DFT results

We ran r2SCAN on the He_i defect in Pd7Al13 (space group #8) and found that its ΔM_tot of the cell on adding one He atom is 0.00 μ_B.
When Hf2SeS3 (space group #164) is calculated with r2SCAN+rVV10, the crystal density is 6.37 g/cc, the decomposition energy (negative if stable) is 3 meV atom⁻¹ and the cohesive energy (E_coh) is 5.97 eV/atom.
When Ge2TeS (space group #14) is calculated with HSE06, the theoretical energy band gap is 1.1 eV.
We ran HSE06 on Ga3BAs4 (space group I-42m) and found that its theoretical minimum direct energy gap is 1.64 eV.
When Ti5Re3Cd2 (space group #99) is calculated with r2SCAN+rVV10, the incompressibility is 149 GPa.
When Zn2Ga2S5 (space group #5) is calculated with r2SCAN, the atomic volume is 21 Å³/atom.
We ran r2SCAN on SmOI (space group #129) and found that its crystal density is 6.29 g/cc and its decomposition energy (negative if stable) is -187 meV atom⁻¹.
We ran r2SCAN+rVV10 on a neutral Ag vacancy in Ag2PbMgS4 (space group I-4) (Ag-rich) and found that its E_form is 1.2 eV.
When KGd2ONI2 (space group #67) is calculated with r2SCAN+rVV10, the formation energy per atom is -2.2 eV/atom.
We ran HSEsol on ThGeO4 (space group I41/amd) and found that its atomic volume is 14 Å³/atom. Measurements on it find a volume of 14.24 Å³/atom (diffraction).
When SrInSnBr5 (space group #14) is calculated with r2SCAN+rVV10, the crystal density is 4.83 g/cc, the decomposition energy (negative if stable) is 5 meV atom⁻¹ and the cohesive energy (E_coh) is 3.34 eV/atom.
We ran PBEsol on V17S32 (space group #12) (remark: the magnetic order is undecided) and found that its net magnetization is 0.0 μB per atom.
When V4Si9 (space group #21) is calculated with r2SCAN (remark: the magnetic order is undecided), the highest magnetic moment on any atom is 0.36 μ_B, the saturation magnetisation μ_0M_s is 0.04 T, the magnitude of the spin polarization at the Fermi level is 8 % and the min(E_non-FM) − EFM is 0.0 meV per magnetic atom.
When Ti5AlSb3 (space group #62) is calculated with r2SCAN, the atomic volume is 19 Å³/atom.
When the (110) BaIr4Sb12 surface (space group #204) is calculated with r2SCAN+rVV10, the surface energy γ is 0.9 J/m².
We ran r2SCAN+U on LiCo2O4 (space group #74) and found that its atomic volume is 9 Å³/atom.
We ran r2SCAN on CuIn2PSe2 (space group I-4m2) and found that its electronic part of the relative permittivity at the r²SCAN level is 11.96.
We ran r2SCAN on Fe14Pd44BeB (space group #6) and found that its formation energy per atom is -0.1 eV/atom.
When TiTa4N5 (space group #166) is calculated with r2SCAN, the atomic volume is 10 Å³/atom.
We ran r2SCAN+rVV10 on the (110) Pb2Ta2O7 surface (space group #46) and found that its surface energy γ is 1.0 J/m².
When Cs2TiTe3 (space group Cmcm) is calculated with r2SCAN+rVV10, the incompressibility is 18 GPa.
We ran r2SCAN on V7FeB8 (space group Pmm2) and found that its net magnetization is 0.0 μB per atom.
When Zr5Cd4 (space group #123) is calculated with PBEsol, the net magnetization is 0.0 μB per atom.
We ran r2SCAN on the (310) Sc4P3 surface (space group #220) and found that its surface energy γ is 1.4 J/m².